Calculated properties

| Formula | Space group | System | measured | Functional | Remark | Result |
|---|---|---|---|---|---|---|
| monoclinic Ga₂O₃ | - | (100) surface, 11.9 Å slab | electron affinity 4 eV (single crystal, (100) face, photoemission spectroscopy) | PBE0@PBE | - | E_vac − E_CBM 4.05 eV |
| Ge2ScBiSb2Te8 | R3m | - | - | PBE | doubtful: it includes the strain energy of another functional's geometry | E_form -0.31 eV per atom |
| S₃Sb₂ | R-3m, no. 166 | freestanding sheet, number of layers: 2 | bulk S3Sb2 (Pnma): smallest direct gap 1.72 eV (single crystal, direct, optical absorption) | HSE06 | - | calculated minimum direct energy gap 0.864 eV |
| HfS₄Sn | Imma, no. 74 | - | - | PET-OMAD-S (machine-learned potential) | - | lowest optical-branch frequency at the BZ center (negative for an imaginary mode) 41.89 cm^-1 |
| Ga₃InSe₄ | P3m1, no. 156 | S atom occupying a Se lattice site (S_Se) (site 3 of 4), 1 of 16 replaced | - | PBE+rVV10L | doubtful: it includes the strain energy of another functional's geometry | ΔE_sub -0.16 eV |
| LaIn3 | Pm-3m | (111) surface, 8.3 Å film | - | PBE | - | average distance from each atom to its closest neighbor 3.274 Å; separation of the film's two opposite outermost atomic planes 5.497 Å; minimum interatomic distance 3.191 Å |
| L12 LaSn3 | Pm-3m | - | - | rev-vdW-DF2 | doubtful | density of states within about 0.4 eV of the Fermi energy 0.524 states/eV per atom |
| 3R-MoSe2 | R3m | - | MoSe2 (phase not stated): hole mass 0.67 m_e (monolayer, spin-resolved, lighter of two spin-split valence bands) | TPSS | - | harmonic average of the effective mass of holes over crystal directions 0.864 mₑ |
| S₂Se₂SnZr | Pm, no. 6 | freestanding sheet, 1L | - | PBE+D3(BJ) | doubtful | work function 5.87 eV |
| CHfNNb | P3m1, no. 156 | (11-20) surface, 6.2 Å slab | - | PBE | - | work function 3.71 eV |
| H4CoO2Cl2 | C2/m | Te substituting for Cl, 12.5% Te | - | r2SCAN | doubtful | cell spin magnetic moment 11 Bohr magnetons |
| N₅Sc₃Y₂ | Immm, no. 71 | - | - | PET-MAD-S 1.6 (machine-learned potential) | - | atomic volume 12.7 Å^3/atom |
| Ga₂InN₄Sc | P3m1, no. 156 | - | - | PBEsol | - | atomic volume 13.1 Å^3/atom |
| GaAl4As3Sb2 | R3m | (11-20) surface, 6.3 Å film | - | PBE | - | E_vac − E_CBM 4.87 eV |
| 2H-S₂Ta | P6₃/mmc, no. 194 | freestanding sheet, number of layers: 2 | S2Ta (P63/mmc): work function 5.6 eV | optB88-vdW | - | work function 6.19 eV |
| S₄TaW | P-3m1, no. 164 | neutral W vacancy (V_W), 36-atom simulation cell, with respect to the elemental phases | - | vdW-DF-cx | doubtful: it includes the strain energy of another functional's geometry | E_form 5.82 eV |